Simulation summary

According to r²SCAN, rhombohedral MnSe (No. 166) (+1.5% biaxial strain in the (0001) plane) has a magnetic moment per atom of 0.00 μB per atom.

At the PBE level, monoclinic WTa2CN2 (No. 6) (-2.4% biaxial strain in the (010) plane) shows an a-axis lattice constant of 5.062 Å, a length of lattice vector b of 2.933 Å, a lattice constant c of 5.126 Å, a crystallographic density D_x of 14.69 g/cm3, a ⟨d_NN⟩ of 2.059 Å and a min. N–1NN distance of 2.011 Å.

At the PBE level, tetragonal MgSrBr4 (No. 123) shows a volume of 30.5 Å³ per atom.

According to PBE, tetragonal TeO2Se (No. 123) has a N(E) within ~0.2 eV of E_F of 0.788 states/eV per atom and a Fermi-surface average of v_F of 3.664 10⁵ m/s.

At the PBEsol level, 4H-SiC (-2% uniaxial strain along [0001]) shows a mean ε_trans of 0.203 %.

As measured, unstrained AlNi3 (Pm-3m) has a density of 7.5 g/cm³. According to PBEsol, γ′-AlNi3 (No. 221) (+2.4% uniaxial strain along [001]) has a crystallographic density D_x of 7.693 g/cm3, a ⟨d_NN⟩ of 2.466 Å, a min. Al–1NN distance of 2.466 Å, a maximum first-shell Al–neighbour separation r_max of 2.507 Å and a mean ε_trans of -0.885 %.

At the PBEsol level, monoclinic CrNbP8 (No. 5) shows a volume of 15.8 Å³ per atom.

At the PET-OMat-S (machine-learned potential) level, MnFe4Co2Ni3 (P4mm) shows a volume of 11.1 Å³ per atom.

According to PBE, monoclinic NbBiSr4O8 (No. 12) has a harmonic average of the effective mass of holes over crystal directions of 0.305 m_e.

At the PBE+D3(BJ) level, trigonal Mo2S3Se (No. 156) (+3% uniaxial strain along [1-100]) shows an a-axis lattice constant of 3.247 Å, a lattice constant c of 12.19 Å, a crystallographic density D_x of 5.577 g/cm3, a ⟨d_NN⟩ of 2.422 Å, a min. S–1NN distance of 2.398 Å and a maximum first-shell S–neighbour separation r_max of 2.433 Å.

As measured, Se (P3221) has a bulk modulus of 9.1 GPa (hexagonal, 298 K). At the PBE+D3(BJ) level, gray Se (remark: doubtful: it relaxed to a cell whose proportions differ from the given one's by over 8%) shows an incompressibility of 28 GPa.

Measurements on Mo0.25W0.75S2 (alloy, P63/mmc) find an optical gap of 1.9 eV (1 layer, reflectance contrast at room temperature). At the LDA level, W3MoS8 (P-6m2) (-1.5% biaxial strain in the (0001) plane) shows a calculated direct band gap of 1.786 eV.

According to PBE+D3(BJ)-ATM+SOC, trigonal MoZrHfN3 (No. 156) has a formation energy from the elements of -1.27 eV/atom.

At the PET-OMat-S (machine-learned potential) level, Cu2Co2AsSb (P4mm) shows a formation energy from the elements of -0.04 eV/atom.

According to PET-OMAD-S+D3(BJ) (machine-learned potential), trigonal In4Se3S (No. 156) has a G_VRH of 17.29 GPa, a Young's modulus E in the Hill approximation of 44.70 GPa, a C11 of 67.60 GPa, a C12 of 27.11 GPa, a C13 of 18.34 GPa and a C33 of 61.55 GPa.

At the PBE level, Cs2TaPAs (Immm) shows a volume of 38.2 Å³ per atom.